* TiCuAl (112̄0) surface in No. 187, 10.5 Å thin film: DFT-PBEsol density of states within about 0.2 eV of the Fermi level 0.992 states/eV per atom
* Ta₂Ti₄SnPb in No. 5: DFT-PBEsol volume 17.9 Å³/atom
* KHgTlTe in F-43m, Bi substituting for Te, 1 in 8: DFT-PBEsol calculated widest gap near the Fermi level 0.731 eV, calculated gap between filled and empty levels 0.000 eV
* K₂CuCoH₆, film, in (112̄0) orientation,, film thickness ~11 Å, plane indexed on the ordered lattice, Cl replacing the outermost H atoms: DFT-PBEsol ionization potential 5.20 eV
* Ti₇CN₆ in No. 12, neutral vacant N site (site 1 of 3), calculated in a cell of 42 atoms: HISS density of states within about 0.4 eV of the Fermi level 0.303 states/eV per atom
* Pb₂HfNbO₆ in No. 225: rMS-RPBEl density of states within about 0.4 eV of the Fermi level 0.385 states/eV per atom
* YRe₄Si₂ in No. 136, Ga-on-Si substitution, substitution level 1/8: DFT-PBEsol substitution energy 1.27 eV
* chalcopyrite zinc germanium diarsenide, W-on-Ge substitution, substitution level 1/10: hybrid DFT (HSE06) calculated widest gap near the Fermi level 0.991 eV, calculated gap between filled and empty levels 0.991 eV, net spin moment of the cell 2 μB, largest spin moment on one atom 1.257 μB [experiment: undoped ZnGeAs2 (chalcopyrite, I-42d): band gap = 1.15 eV (at Γ)]
* black elemental phosphorus in No. 64, Cl at a substitutional site, substitution level 1/24: HSE06+D3(BJ) calculated widest gap near the Fermi level 0.402 eV, calculated gap between filled and empty levels 0.000 eV [experiment: undoped P (black phosphorus (orthorhombic), Cmce): band gap = 0.33 eV (4.4 K, scanning tunneling spectroscopy)]
* CaHfN₂ in No. 166: r2SCAN+D3(BJ) formation energy -1.90 eV/atom
* chalcopyrite silver indium ditelluride, Mo-on-Ag substitution, substitution level 1/8: DFT (r2SCAN) calculated gap between filled and empty levels 0.000 eV
* TaNb₃C₂N₂ in No. 187: DFT-PBEsol bulk modulus 330 GPa
* fluorite-type PtSn₂ in No. 225, Sb-on-Sn substitution, substitution level 1/16: DFT (r2SCAN) lattice constant a 6.491 Å, mean distance from the doped site to its 4 nearest neighbours 2.832 Å, change in volume per atom 0.309 %
* MnP-type palladium monosilicide (110) surface, 5.8 Å thin film: DFT-PBEsol density of states within about 0.2 eV of the Fermi level 0.468 states/eV per atom
* Co₂Pt₂NiAl (110) surface in No. 99, 7.6 Å thin film: hybrid DFT (HSE06) magnetic moment 0.83 μB/atom
* Ti2Ni in Cmcm, (010) surface, 8.6 Å film: hybrid DFT (HSE06) (remark: doubtful: it includes the strain energy of another functional's geometry) surface energy 2.47 J/m2
* AuGaSe2 in Pna21: DFT-PBEsol volume 24.2 Å³/atom
* SrScSb in No. 129, Mg-on-Sc substitution, substitution level 1/8: DFT-PBEsol density of states within about 0.4 eV of the Fermi level 1.175 states/eV per atom
* CaMnIrGe₂ in No. 119: PET-OMat-S (machine-learned potential) shear modulus (Hill average) 47.15 GPa, Young's modulus (Hill average) 121.9 GPa, elastic constant C11 158.1 GPa, elastic constant C12 60.84 GPa, elastic constant C13 72.78 GPa, elastic constant C33 152.9 GPa
* YInSe2 in R3m: MACE-MPA-0 (machine-learned potential) lowest optical phonon at the zone centre (negative if imaginary) 33.16 cm⁻¹
* Ba₃Lu₂O₆ (101) surface in No. 139, 12.6 Å thin film: WC (remark: doubtful: it includes the strain energy of another functional's geometry) surface energy 0.80 J/m2
* ZrPd₆In in No. 123, Sc-on-Zr substitution, substitution level 1/4: DFT (r2SCAN) substitution energy 0.15 eV
* Ag₂ClBr (110) surface in No. 122, 10.6 Å thin film: HSEsol (remark: doubtful: it includes the strain energy of another functional's geometry) surface energy 0.14 J/m2
* K2S2O5 in P21/m, neutral K vacancy (site 2 of 2), 36-atom cell: TASK net spin moment of the cell 1 μB, largest spin moment on one atom 0.068 μB